Calculated properties

| Compound | Symmetry | Case | Method | Remark | Result | experimental value |
|---|---|---|---|---|---|---|
| ZnBe2S3 | P61 | (11-21) surface | r2SCAN meta-GGA | - | surface energy per unit area 0.71 J m-2 | - |
| Nb$_3$Zn | P4/nmm, No. 129 | - | r2SCAN meta-GGA | - | total magnetic moment per atom 0.00 Bohr magnetons per atom | - |
| K4Li3Tl2Ga3F18 | P-3m1 | (11-20) surface | r2SCAN meta-GGA | - | surface energy per unit area 0.38 J m-2 | - |
| CdGaON | P-3m1, No. 164 | - | r2SCAN meta-GGA | - | E$_f$ -0.78 eV/atom | - |
| MgAl$_2$Te$_4$ | I-4, No. 82 | - | HSE06 hybrid DFT | - | calculated band gap 2.94 eV | - |
| ReN$_2$H | P3m1, No. 156 | - | HSE06 hybrid DFT | - | calculated smallest valence-to-conduction band separation at the same k-point 2.65 eV | - |
| Ti$_{19}$N$_{20}$ | Cmmm, No. 65 | - | r2SCAN meta-GGA | - | density 5.27 g/cm³; energy above the convex hull of competing phases 48 meV per atom; cohesive energy E$_c$ 6.60 eV/atom; DOS(E$_F$) 0.38 per eV per atom | - |
| Rb$_2$HgSe | Fm-3m, No. 225 | - | HSE06 hybrid DFT | - | calculated band gap 2.66 eV | - |
| Ni12Au7Ga4 | C2/m | - | r2SCAN meta-GGA | the magnetic order is undecided | largest site-resolved magnetic moment 0.42 μ_B; magnetization 0.14 T; magnitude of the spin polarisation P at the Fermi energy 40 %; magnetic energy difference ΔE = E$_{other}$ − E$_{FM}$ (lowest-energy other order) 0.0 meV per magnetic atom | - |
| Sc$_2$Mo$_3$O$_{12}$ | Pbcn, No. 60 | (100) slab | r2SCAN meta-GGA | - | ionisation energy 8.46 eV | - |
| La$_4$O$_4$(O$_2$)$_3$ | C2/m, No. 12 | - | r2SCAN meta-GGA | - | K$_0$ 41 GPa | - |
| T′-La$_2$CuO$_4$ | I4/mmm, No. 139 | - | r²SCAN+U | - | density 6.67 g/cm³; energy above the convex hull of competing phases -20 meV per atom | La2CuO4 (Cmce): density = 7.03 g/cm³ (single crystal, annealed in N2) |
| AlN | Pbam, No. 55 | - | r2SCAN meta-GGA | - | mean atomic volume 10.6 Å^3/atom | AlN (P63mc): volume = 10.43 Å³/atom (diffraction) |
| Sc2SbSe | Pnma | - | r2SCAN meta-GGA | - | K$_0$ 76 GPa | - |
| Si | P-31m, No. 162 | - | r2SCAN meta-GGA | - | density 2.19 g/cm³; energy above the convex hull of competing phases 94 meV per atom; cohesive energy E$_c$ 4.57 eV/atom | Si (Fd-3m): cohesive energy = 109 kcal/mol (298 K); Si (phase not stated): density = 2.33 g/cm³ (p+ diffused layer) |
| ZrGe$_2$ | Cmmm, No. 65 | - | r2SCAN meta-GGA | - | total magnetic moment per atom 0.00 Bohr magnetons per atom | - |
| MgVO$_3$ | Cmcm, No. 63 | - | r²SCAN+U | - | K$_0$ 120 GPa | - |
| Mn$_3$FeCo$_4$Sb$_2$ | I4/mmm, No. 139 | - | r2SCAN meta-GGA | the magnetic order is undecided | total magnetic moment per atom 0.00 Bohr magnetons per atom | - |
| Ba3Bi2O8 | C2/c | no spin | r2SCAN meta-GGA | - | E$_f$ -1.94 eV/atom | - |
| InF$_3$ | Pnma, No. 62 | - | r²SCAN+rVV10 | - | mean atomic volume 12.1 Å^3/atom | InF3 (R-3c): volume = 15.19 Å³/atom (diffraction) |
| CsMg$_2$RhTa$_3$O$_{11}$(OH) | P-1, No. 2 | - | r2SCAN meta-GGA | - | K$_0$ 109 GPa | - |
| ordered BeSn$_{0.5}$Si$_{0.5}$As$_2$ | I-4, No. 82 | - | HSE06 hybrid DFT | - | calculated smallest valence-to-conduction band separation at the same k-point 1.69 eV | - |
| ErPt$_4$In | F-43m, No. 216 | - | r2SCAN meta-GGA | - | elongation of the equilibrium morphology 1; equilibrium crystal shape (ECS) flatness 1; fraction of the Wulff shape covered by the predominant {hkl} family 45 %; weighted surface energy γ̄ (Wulff shape) 1.36 J m-2; energy of formation for a particle 5 nanometres in size -0.687 eV/atom; sphericity of the equilibrium crystal shape 0.97 | - |
| Ca$_8$O$_7$(O$_2$) | Immm, No. 71 | - | r²SCAN+rVV10 | - | E$_f$ -3.02 eV/atom | - |